Calculated properties

Compound	Symmetry	Case	Functional	Remark	Result	expt.
calcium manganese oxide (CaMnO2)	#166	lattice parameters set to EuMnO2 values	PBE	-	computed electronic band gap 1.03 eV	-
intermetallic TaW4Ti3	#65	-	revTPSS	-	cell volume per atom 15.9 Å^3/atom	-
calcium zirconium titanium oxide (Ca2ZrTiO6)	#38	lattice parameters set to Sr2ZrTiO6 values	WC	doubtful	hole eff. mass (directional harmonic avg.) 1.610 m₀	-
yttrium scandium gallium nitride (Y2Sc3GaN6)	#8	lattice parameters set to Y2Sc3InN6 values	PBE	-	mean nearest-neighbour (NN) spacing 2.230 Å; average Ga-site bond length (6 nearest neighbors) 2.343 Å	-
silver sodium oxide (AgNa3O2)	#166	-	PBEsol	-	cell volume per atom 19.6 Å^3/atom	AgNa3O2 (Ibam): volume 14.68 Å³/atom (diffraction)
magnesium tin oxide (MgSn5O6)	#8	-	PBE	doubtful	effective mass of electrons 0.45 m₀	-
hafnium titanium niobium nitride (HfTiNbN3)	#107	-	PBEsol	-	DOS within ~0.4 eV of E_F 0.404 states/eV per atom	-
intermetallic Sr3Ga	#225	-	PBEsol	-	cell volume per atom 36.0 Å^3/atom	-
Ga2Al2P3Sb	Pm	-	HSE06	-	computed minimum vertical band gap 1.280 eV	-
ScInN2	R-3m	+1.5% biaxial strain in the (0001) plane	PBEsol	-	lowest optical-branch frequency at the BZ center (negative for an imaginary mode) 127.6 cm^-1	-
LuAsSe2Te2	P-6m2	-	PBE+D3(BJ)	-	D_calc 7.047 g cm⁻³; mean nearest-neighbour (NN) spacing 2.840 Å; lattice parameter a 3.881 Å; c-axis length 11.98 Å; average Lu-site bond length (6 nearest neighbors) 2.768 Å	-
magnesium zinc oxide (MgZn2O3)	#8	-1% equibiaxial strain in (001)	rigid-ion Morse (force field)	-	strain-induced change in total energy 1.275 meV per atom; mean biaxial stress (tension positive) -1.776 GPa	-